DFT results

compound, symmetry, case, functional, remark, V/N [A^3/atom], measured
ilmenite TiFeO3, -, -, PET-OMat-S (machine-learned potential), -, 10.9, volume = 10.53 Å³/atom (diffraction)
Fe2CoNi, Cm, pressure: 10 GPa, EAM (force field), -, 10.7, -
ordered ZnSe0.8Te0.2, I-4m2, -, PBE, -, 24.7, -
MnVAs2, P-3m1, -, PBEsol, -, 15.0, -
ZrRu3C, Pm-3m, at 2 GPa, PBE, -, 13.7, -
ordered SrZr0.5Ti0.5O3, Amm2, pressure: 6 GPa, rigid-ion Morse (force field), doubtful, 12.9, -
1T-tin diselenide, -, pressure: 2 GPa, LDA, -, 23.5, SnSe2 (P-3m1) at ambient pressure: volume = 25.74 Å³/atom (diffraction)
Ba2RuTaO6, Fm-3m, +3% strain applied along the [001] axis, PBEsol, -, 13.3, -